Simulation summary

Crystal; Space group; Case; Method; Result; lab value
Ag15Cd4O20; #83; -; r2SCAN; volume per atom 12.8 Å³ per atom; -
K12SiTe3F10; #229; -; G0W0@r2SCAN; calculated minimum direct gap minus fundamental gap from G0W0, excluding exciton binding 0.00 eV; -
Cd2Cr3IrS8; Pmma; -; HSE06; calculated minimum direct band gap 2.19 eV; -
Nd4Te3; #220; -; r2SCAN+rVV10; "equilibrium crystal shape (ECS) elongation 1; flatness of the equilibrium crystal shape 1; Wulff-averaged surface energy 0.98 J/m²; E_form (5 nm NP) -1.228 eV/atom; sphericity of the equilibrium crystal shape 0.98; area fraction of {100} facets in the Wulff shape 1 %"; -
Ti3Re23Si3; #160; -; r2SCAN; volume per atom 14.7 Å³ per atom; -
TlGaTe2; #5; -; r2SCAN; enthalpy of formation -0.44 eV/atom; -
LiSbS2; R-3; -; r2SCAN+D4; calculated energy band gap 1.49 eV; -
Mn2O3; Pbcn; -; HSE06; calculated energy band gap 1.68 eV; Mn2O3 (ζ, perovskite, P-1): band gap = 0.45 eV (direct)
Al8OsW11O48; #1; -; r2SCAN0; "calculated minimum direct band gap 3.48 eV; calculated SOC-corrected band gap 3.47 eV; ρ 5.20 g/cm3; E_hull (compound itself excluded from the hull) 38 meV/atom"; -
TiNbMoN3; R3; (11-20) surface; r2SCAN; surface formation energy 2.95 J/m²; -
Ta3Ir2PtAl2Sb; I-4m2; -; r2SCAN; "ρ 12.79 g/cm3; E_hull (compound itself excluded from the hull) 18 meV/atom; atomization energy per atom 6.64 eV/atom"; -
NaLaCuWO6; #11; -; HSE06; volume per atom 12.2 Å³ per atom; -
CoVO4; Cmcm; element: O, u: Co 0; r2SCAN+U with 0 eV on Co; O vacancy formation energy E_vac at the surface 1.26 eV; -
Pd2CuAl; #139; -; r2SCAN; bulk modulus B_0 177 GPa; -
Hf5FeSb2; #140; -; r2SCAN; enthalpy of formation -0.44 eV/atom; -
ZrMo2O8; #5; -; HSE06; calculated minimum direct band gap 3.80 eV; -
HgZn2Ge3I12; #6; -; r2SCAN; enthalpy of formation -0.43 eV/atom; -
K2Na4Sr12O15; #164; -; r2SCAN+rVV10; "ρ 4.37 g/cm3; E_hull (compound itself excluded from the hull) 26 meV/atom; atomization energy per atom 4.74 eV/atom"; -
Ti10Hg7N6; #194; -; r2SCAN; volume per atom 14.3 Å³ per atom; -
Cs3Sc3Te2Se4; #164; elements: metals; r2SCAN+rVV10; lowest E_f (antisite pair) 3.56 eV; -
MgPt2Sn3 (102) surface; #122; -; PBEsol; surface formation energy 0.95 J/m²; -
L10 CoPt; P4/mmm; -; r2SCAN; total magnetic moment per atom 1.23 μ_B/atom; net moment = 1.2 μB/atom
WSi2O7; #90; -; HSE06; calculated energy band gap 4.84 eV; -
olivine Cd2GeO4; -; -; HSE06; enthalpy of formation -1.42 eV/atom; -
Ca26ThC27Se9; #187; carriers: holes; HSE06 with spin-orbit coupling where it matters, averaged at 300 K, over all directions; direction-averaged hole mass from HSE06 1.54 m_e; -
(CO2)2(SO3); P21; (013) surface; r2SCAN+rVV10; surface formation energy 0.13 J/m²; -
La2Ga4O9; #62; -; r2SCANh; calculated energy band gap 4.42 eV; -
CaMn2O4; Fddd; -; r2SCAN+U; total magnetic moment per atom 0.00 μ_B/atom; -
LaY(BO3)2 (10-17) surface; #148; -; r2SCAN; surface formation energy 0.90 J/m²; -
WMo2C2O2; #166; -; r2SCAN; volume per atom 11.0 Å³ per atom; -
MgMoN2; P63/mmc; -; r2SCAN; total magnetic moment per atom 0.00 μ_B/atom; -
(C6H10N2)Br2; P-1; -; r2SCAN+rVV10; calculated energy band gap 3.95 eV; -